Calculated properties

formula & space group & case & observed & functional & remark & result \\
\hline
enargite Cu3AsS4 & - & (001) biaxial strain, ε = -0.75% & - & DFT (PBEsol) & - & maximum distance from Cu to its first-shell neighbors 2.270 Å; strain perpendicular to the (001) plane 0.457 % \\
InAlO3 & Pm-3m & - & - & DFT (PBEsol) & - & E_f -1.95 eV per atom \\
Cd2STe & R3m & - & - & r2SCAN meta-GGA & - & V/N 30.2 A^3/atom \\
ordered SnZr0.5Ti0.5O3 & P4mm & - & - & DFT (PBEsol) & doubtful & m_e* 0.94 m_0 \\
Li2TaSbO6 & R3 & - & - & SevenNet-0 (machine-learned potential) & - & bulk modulus 130 GPa \\
CaHgBr3 & R3c & - & - & PET-MAD-S 1.6 (machine-learned potential) & - & bulk modulus 28 GPa \\
Y3Au3Sb4 & I-43d & - & volume = 23.66 Å³/atom (diffraction) & r2SCAN meta-GGA & - & V/N 24.3 A^3/atom \\
6H-silicon carbide & - & (10-10) biaxial strain, ε = +2% & unstrained SiC (6H, P63mc): band gap = 2.86 eV (298 K, indirect) & HSE06@PBE & - & computed band gap E_g 2.65 eV \\